Zr3Se5 (space group Cc) | r²SCAN+rVV10 | formation energy per atom: -1.6 eV atom⁻¹
Sc2FeCoRu2Sb2 (space group P-4m2), double counting: fixed, bands: r2scan, kelvin: 600 | r²SCAN+DMFT at 600 K with a fixed double counting, paramagnetic | paramagnetic DMFT band gap: 0.0 eV | largest long-lived local moment of the paramagnet along a single axis from dynamical mean-field theory: 0.68 Bohr magnetons | maximum root-mean-square z component of the instantaneous local moment in DMFT: 1.72 Bohr magnetons
CrRuP (space group P-62m) | r²SCAN | volume: 13 Å³/atom
Al4GeC2 (space group C2/m) | r²SCAN | calculated minimum vertical gap between the valence and conduction bands: 0.90 eV
FePtSi2 (space group Pmn2_1), double counting: fixed, bands: pbesol, kelvin: 600 | PBEsol+DMFT at 600 K with a fixed double counting, paramagnetic | paramagnetic DMFT band gap: 0.0 eV | m*/m_band (DMFT): 1.50 | DMFT-calculated electronic heat capacity coefficient per f.u.: 4.0 mJ/(mol K²) | largest long-lived local moment of the paramagnet along a single axis from dynamical mean-field theory: 0.30 Bohr magnetons | maximum root-mean-square z component of the instantaneous local moment in DMFT: 1.66 Bohr magnetons
Mn2P (space group Cmcm) | r²SCAN | mass per unit volume: 6.10 g/cm^3 | decomposition energy (negative if stable): 220 meV per atom | cohesive energy per atom: 3.61 eV atom⁻¹ | density of states at the Fermi level: 0.54 per eV per atom; vs expt.: Mn2P (P-62m): density 6.333 g/cm³ (X-ray)
SnSb2O7 (space group C2/c), compare: mixture | BEEF-vdW | BEEF-vdW formation energy: -1.319 eV atom⁻¹ | BEEF-vdW ensemble standard deviation of the formation energy: 0.166 eV atom⁻¹ | spread of ΔE = E − E(competing-phase mixture): 1 meV per atom | fraction of the ensemble in which it is lower in energy than the mixture of competing phases: 99 %
Na2Ti5Se8 (space group Cm), double counting: fixed, bands: r2scan, kelvin: 600 | r²SCAN+DMFT at 600 K with a fixed double counting | magnetic-ion share of the DMFT DOS at the gap edge where that share is smaller (0 if gapless or if a wide band sets the gap): 0.00 %
α-Al2O3 (space group R-3c) | first-order quasi-harmonic phonons in HSE06 (with r²SCAN's k-mesh correction) | HSE06 volume at 300 K including vibrational effects: 8.56 Å³/atom | absolute ratio of negative- to positive-Grüneisen mode contributions to thermal expansion at 300 K (HSE06): 0.00 %; vs expt.: volume 8.50 Å³/atom (diffraction)
Sr2ScO3Cl (space group P-421m) | HSE | calculated minimum vertical gap between the valence and conduction bands: 5.57 eV
Y2O3 (space group I-42d) | DD-r²SCANH with spin-orbit coupling | calculated energy band gap: 5.6 eV; vs expt.: Y2O3 (Ia-3): optical gap 5.61 eV (polycrystal, Tauc analysis of the UV absorption edge)
Cs2CuGaI6 (space group Imm2) | HSE | calculated minimum vertical gap between the valence and conduction bands: 1.83 eV
Nd4Sb2O (space group I4/mmm) | r²SCAN | volume: 27 Å³/atom
ordered Ba0.5Ca0.5B2C2 (space group P4/nbm) | r²SCAN | mass per unit volume: 3.75 g/cm^3 | decomposition energy (negative if stable): 14 meV per atom | cohesive energy per atom: 6.30 eV atom⁻¹
Ti6Mn9Ga2Si (space group P-3m1) | r²SCAN | rigidity modulus: 89 GPa | E-modulus: 199 GPa
Cs5Ni2Fe3O10 (space group C2) | r²SCAN+U | calculated energy band gap: 1.9 eV
BiPtRhIrO6 (space group Cccm) | r²SCAN | mass per unit volume: 10.94 g/cm^3 | decomposition energy (negative if stable): 34 meV per atom | cohesive energy per atom: 4.69 eV atom⁻¹ | density of states at the Fermi level: 0.34 per eV per atom
CuRuO5 (space group P21/c) | r²SCAN+rVV10 | magnetization M: 0.0 μB per atom
CuMoS2 (space group F-43m) | r²SCAN+rVV10 | calculated energy band gap: 0.6 eV
MgBe2H6 (space group P2_1/c) | r²SCAN | rigidity modulus: 8 GPa | E-modulus: 20 GPa
CaSc2Si2 (space group Pnma), no spin | r²SCAN | volume: 23 Å³/atom
CuNiPtO4 (space group P4_122) | r²SCAN+U | formation energy per atom: -0.9 eV atom⁻¹
GeSiSe4 (space group P21/c) | r²SCAN+rVV10 | calculated minimum vertical gap between the valence and conduction bands: 1.91 eV
CsSbTe2 (space group R-3m) | r²SCAN+rVV10 | B_0: 30 GPa